Computed values

## ZnSnO3 in C2/m, no. 12, [100], [010] shear strain component = +1.5%
LDA results
electron band mass: 0.13 m₀

## Ti3Co3Ge2Si in P-6, at 4 GPa
GGA-PBEsol results
lattice parameter a: 5.988 angstrom
lattice constant c: 3.703 angstrom
density: 7.131 g/cm^3
mean NN distance: 2.381 angstrom
shortest center-to-vertex distance in the Ge coordination polyhedron: 2.344 angstrom
distance from germanium to the furthest atom in its first coordination sphere: 2.612 angstrom

## W4SeTe7 in Pm, no. 6
rVV10 results
lattice parameter a: 6.173 angstrom
unit-cell parameter b: 3.565 angstrom
lattice constant c: 14.18 angstrom
density: 9.088 g/cm^3
mean NN distance: 2.720 angstrom
angle between the a and c axes of the conventional cell: 90.03 °

## Pb2HfNbO6 in P4/mmm, no. 123
GGA-PBEsol results
lattice parameter a: 4.078 angstrom
lattice constant c: 8.169 angstrom
density: 9.554 g/cm^3
mean NN distance: 2.196 angstrom
shortest center-to-vertex distance in the O coordination polyhedron: 2.004 angstrom
distance from oxygen to the furthest atom in its first coordination sphere: 2.081 angstrom

## KRbSn2O3 in R-3m
r²SCAN results
formation energy: -1.58 eV per atom

## MoRuSi in F-43m, no. 216, lattice parameters set to MoCoSi values
GGA-PBEsol results
remark: without LO-TO splitting
highest-frequency Γ mode without LO–TO splitting: 402 cm^-1

## Zn2PbGeO6 in R3, no. 146
PET-OMAD-S (machine-learned potential) results
isotropic shear modulus μ (Hill approximation): 67.23 GPa
VRH Young's modulus: 178.2 GPa
elastic constant C11: 296.1 GPa
elastic constant C12: 143.0 GPa
elastic constant C13: 112.4 GPa
elastic constant C33: 226.3 GPa

## CdPbSSe in P3m1, no. 156
GGA-PBE results
density: 5.448 g/cm^3
mean NN distance: 2.672 angstrom
lattice parameter a: 4.413 angstrom
lattice constant c: 7.783 angstrom
average nearest-neighbor distance at the 4-coordinate Pb site: 2.895 angstrom

## WAg in Pm-3m
GGA-PBE results
volume: 16.6 Å^3/atom

## SbBiSe2Te, sheet
GGA-PBE results
remark: doubtful
ionization potential: 5.02 eV

## GeSiO4 in Cmmm, no. 65
r2SCAN+rVV10 results
calculated lowest direct bandgap: 3.835 eV

## MgGeSSe in R3m
revPBE results
remark: doubtful
electron band mass: 0.29 m₀

## MoS2, sheet, biaxial in-plane strain ε = -2.4%
GGA-PBE results
softest optical mode frequency at q = 0 (negative if unstable): 282.1 cm^-1

## MgZn2Te3 in P3m1, no. 156, biaxially strained by -1.6% in the (11-20) plane
r²SCAN results
strain perpendicular to the (11-20) plane: 1.384 %

## hexagonal GeSb4Te7 in P-3m1, no. 164
rev-vdW-DF2 results
lattice parameter a: 4.310 angstrom
lattice constant c: 23.61 angstrom
density: 6.352 g/cm^3
mean NN distance: 3.033 angstrom
shortest center-to-vertex distance in the Sb coordination polyhedron: 3.024 angstrom
distance from antimony to the furthest atom in its first coordination sphere: 3.194 angstrom
experiment: a = 4.23, c = 23.82 Å (trigonal layered 147 phase, single crystal, 300 K, powder XRD), density = 6.503 g/cm³ (trigonal, calculated from lattice parameters)

## CdMg5Te6 in C2, no. 5, uniaxially strained by +2% along [010]
r²SCAN results
calculated band gap: 0.80 eV